Computed values

According to PET-OMat-S (machine-learned potential), wurtzite InP (space group P63mc) (-1.6% biaxial strain in the (10-10) plane) has a volume of 25.9 Å^3/atom. Experimentally, unstrained InP (F-43m) has a volume of 25.41 Å³/atom (diffraction).
According to CHGNet 0.3.0+D3(BJ) (machine-learned potential), bismuthinite (bismuth(III) sulfide) (space group Pnma) (under uniaxial strain of -2% in the [001] direction) has a volume of 23.1 Å^3/atom. Experimentally, unstrained Bi2S3 (Pnma) has a volume of 25.11 Å³/atom (diffraction).
According to r2SCAN, PdNiGe₂ (space group P4mm) has a volume of 14.4 Å^3/atom.
At the PBEsol level, Y₂Al₃BN₆ (space group R3) shows a volume of 12.6 Å^3/atom.
At the PBEsol level, Sn₉Si₇ (space group P3m1) (at 4 GPa) shows a volume of 25.9 Å^3/atom.
According to PET-OMat-S (machine-learned potential), Pd3Ge (space group Fm-3m) has a volume of 15.2 Å^3/atom.
At the PBEsol level, Ti₂VW₃ (space group P4/mmm) shows a volume of 15.1 Å^3/atom.
According to HSE06, niobium diphosphide (space group C2/m) has a volume of 15.7 Å^3/atom.
At the PBEsol level, V₆CrFe (space group Cmmm) (at 5 GPa) shows a volume of 12.0 Å^3/atom.
At the LDA level, Sr₆TaS₈ (space group Fm-3m) shows a volume of 26.1 Å^3/atom.
At the vdW-DF-cx level, Sr2FeTaO6 (space group P4/mmm) (+3% biaxial strain in the (001) plane) (remark: doubtful) shows a volume of 12.8 Å^3/atom. When unstrained Sr2FeTaO6 (P21/c) is measured, the volume is 12.57 Å³/atom (diffraction).
According to PET-MAD-S 1.6 (machine-learned potential), Sc₂Ag₂Cu₂InSn (space group P-4m2) has a volume of 17.7 Å^3/atom.
At the r2SCAN level, Hf₂TaCoSi₄ (space group Pmm2) shows a volume of 15.4 Å^3/atom.
At the PBEsol level, Ba3Sr2CaPd3Ag3 (space group C2) (-2% biaxial strain in the (100) plane) shows a volume of 28.3 Å^3/atom.
According to GFN1-xTB (tight binding), TaNb₂MoS₈ (space group P-6m2) (remark: doubtful: it relaxed to a cell whose proportions differ from the given one's by over 8%) has a volume of 16.8 Å^3/atom.
According to SCAN, hexagonal tungsten disilicide (under uniaxial strain of +2% in the [0001] direction) has a volume of 13.3 Å^3/atom. As measured, unstrained WSi2 (I4/mmm) has a volume of 13.48 Å³/atom (diffraction).
At the SOGGA level, AgZn₅ (space group P-62m) shows a volume of 14.1 Å^3/atom.
According to AM05, Li₈Cu (space group I4/mmm) has a volume of 17.3 Å^3/atom.
According to r2SCAN, TiTa₂NiSi₄ (space group Pmm2) (at 3 GPa) (remark: doubtful: it relaxed to a cell whose proportions differ from the given one's by over 8%) has a volume of 14.2 Å^3/atom.
According to r2SCAN, GaCoF₆ (space group R-3) (at 7.5 GPa) has a volume of 10.3 Å^3/atom.
At the PET-OMat-S (machine-learned potential) level, copper indium telluride (space group I-42d) (under uniaxial strain of -0.75% in the [001] direction) shows a volume of 31.1 Å^3/atom. In the lab, unstrained CuInTe2 (I-42d) shows a volume of 29.33 Å³/atom (diffraction).
At the Stillinger-Weber (force field) level, Zn6SSe2Te3 (space group Pm) (-3% biaxial strain in the (001) plane) shows a volume of 24.2 Å^3/atom.
At the LDA level, LaPb (space group I41/amd) shows a volume of 29.6 Å^3/atom.
At the SevenNet-l3i5 (machine-learned potential) level, LaTeF (space group P4/nmm) shows a volume of 23.9 Å^3/atom.
At the HSE06 level, NbW₂Mo₈ (space group C2/m) ((010)-plane biaxial strain: -0.8%) shows a volume of 15.5 Å^3/atom.
At the PBEsol level, Hf₃VCo₄ (space group P4/mmm) ((001)-plane biaxial strain: -2%) shows a volume of 14.2 Å^3/atom.
At the HSE06 level, Y₃AlTe₆ (space group R-3) shows a volume of 32.4 Å^3/atom.
According to PBEsol, Sn₅STe₄ (space group Imm2) has a volume of 30.0 Å^3/atom.
At the PET-OMat-S (machine-learned potential) level, Ti₄N₃SO (space group Cm) ((001)-plane biaxial strain: +1.6%) shows a volume of 12.3 Å^3/atom.
At the PET-OMAD-S+D3(BJ) (machine-learned potential) level, CH₃F₂NOS (space group P-1) shows a volume of 11.3 Å^3/atom.
According to TM, Cu₂TeSe₆ (space group P-31m) has a volume of 20.2 Å^3/atom.
According to SCAN+rVV10, CaF2 (space group Fm-3m) (+3% biaxial strain in the (110) plane) has a volume of 13.8 Å^3/atom. Measurements on unstrained CaF2 (Fm-3m) find a volume of 13.58 Å³/atom (diffraction).